Sc2InN3 [Immm] was studied in BEEF-vdW (remark: without LO-TO splitting), where its highest Γ-point phonon frequency equals 533 cm⁻¹.
Sr2AuZn [Amm2] was studied in DFT (PBEsol), where its lowest zone-center optical phonon frequency (negative if imaginary) equals 73.66 cm⁻¹, its electron-phonon coupling parameter equals 0.247 and its mean free path l_e of conduction electrons at 300 K equals 10.39 nm.
Within HSE06 hybrid DFT, CsNa2Au3Bi2 [R-3m] is found to have a theoretical E_gap of 0.53 eV.
Within DFT-LDA, fcc Ir [Fm-3m] (-1.5% uniaxial strain along [111]) is found to have a cell volume per atom of 13.9 A^3/atom. Experimentally, unstrained Ir (Fm-3m) has a volume of 14.15 Å³/atom (diffraction).
Within DFT (PBEsol), ordered Mg0.5Zn0.5O [R3m] ((0001) biaxial strain, ε = -2%) is found to have a lowest zone-center optical phonon frequency (negative if imaginary) of 107.9 cm⁻¹, an average lattice thermal conductivity at 300 K of 42.76 W/(m·K), a lattice thermal conductivity perpendicular to the c axis at 300 K of 48.15 W/(m·K), a κ_L along the c axis at 300 K of 31.99 W/(m·K) and a lattice thermal conductivity (κ_xx + κ_yy + κ_zz)/3 at 300 K with one isotope per element of 46.77 W/(m·K).
BaMgGa3 [F222] was studied in MS2, where its N(E) within ~0.4 eV of E_F equals 0.348 states/eV per atom.
Within HSE06+D3, CaAgSeCl [R-3m] ((0001) biaxial strain, ε = -1.5%) is found to have a theoretical minimum direct energy gap of 2.613 eV, an E_strain of 2.623 meV atom⁻¹ and a mean in-plane normal stress in the tension-positive convention of -1.236 GPa.
TaNbTi [Imma] (same cell size and shape as TaNbMn) was studied in PBEsol+SOC, where its N(E) within ~0.2 eV of E_F equals 1.212 states/eV per atom.
Within BLYP, Ti3MoIr2 [Cmmm] (remark: doubtful: it includes the strain energy of another functional's geometry) is found to have a formation energy from the elements of -0.77 eV per atom.
Within r2SCAN meta-GGA, ordered SnP0.5As0.5 [R3m] is found to have a formation energy from the elements of 0.00 eV per atom.
LiSr2AsO [P4/mmm] was studied in rMS-RPBEl, where its cell volume per atom equals 22.0 A^3/atom.
Fr2NaGaF6 [Fm-3m] was studied in DFT (PBEsol), where its theoretical E_gap equals 5.54 eV.
Within HSE06 hybrid DFT, SrV2O6 [C2/m] (remark: doubtful) is found to have a m_h* (harmonic average over directions) of 3.289 m_0.
Zn3SeTe2 [P6_3mc] was studied in DFT (PBEsol) (remark: doubtful), where its ε_∞ (isotropic average) equals 8.512, its average lattice thermal conductivity at 300 K equals 9.003 W/(m·K), its lattice thermal conductivity perpendicular to the c axis at 300 K equals 9.884 W/(m·K), its κ_L along the c axis at 300 K equals 7.239 W/(m·K), its lattice thermal conductivity (κ_xx + κ_yy + κ_zz)/3 at 300 K with one isotope per element equals 9.322 W/(m·K) and its long-wavelength refractive index n_∞ averaged over polarisation directions equals 2.918.
Within GFN1-xTB (tight binding), ordered Ge0.25Si0.75 [P-3m1] is found to have a cell volume per atom of 22.6 A^3/atom.
Pd2PtAl3 [P4/mmm] was studied in optB88-vdW, where its formation energy from the elements equals -0.88 eV per atom.
TaIrPtNi [I-4m2] was studied in r2SCAN meta-GGA, where its lowest zone-center optical phonon frequency (negative if imaginary) equals 115.9 cm⁻¹.
ZnGeSe2 [P3m1] was studied in revM06, where its theoretical minimum direct energy gap equals 3.260 eV.
Ba2Pd3 [Immm] was studied in HSE06 hybrid DFT, where its formation energy from the elements equals -0.69 eV per atom.
HfO2 [Pnma] was studied in r2SCAN meta-GGA, where its D_calc equals 10.06 g/cc, its average nearest-neighbor distance equals 2.057 Å, its unit cell dimension b equals 3.455 Å, its c-axis length equals 3.824 Å and its average of the 7 shortest interatomic distances from the Hf site equals 2.157 Å. As measured, HfO2 (phase not stated) has a density of 10.108 g/cm³ (X-ray diffraction).
BeCdSn2As4 [I-4] was studied in r2SCAN meta-GGA, where its m_h* (harmonic average over directions) equals 0.095 m_0, its G_VRH equals 34.19 GPa, its E_Hill equals 86.53 GPa, its elastic modulus C11 equals 91.01 GPa and its elastic modulus C12 equals 46.27 GPa.
Na3BiSe4 [Cmmm] was studied in DFT (PBEsol) (remark: without LO-TO splitting), where its highest Γ-point phonon frequency equals 196 cm⁻¹.
Within r2SCAN+rVV10, TiSn2Se6 [C2/m] (-1% biaxial strain in the (001) plane) is found to have a lattice constant a of 13.72 Å, a unit cell dimension b of 3.703 Å, a c-axis length of 9.138 Å, a D_calc of 5.634 g/cc, an average nearest-neighbor distance of 2.629 Å and a shortest Sn nearest-neighbour distance of 2.672 Å.
C3S2 [Cmce] (external pressure of 1 GPa) was studied in r2SCAN+D3(BJ) (remark: without LO-TO splitting), where its highest Γ-point phonon frequency equals 2198 cm⁻¹.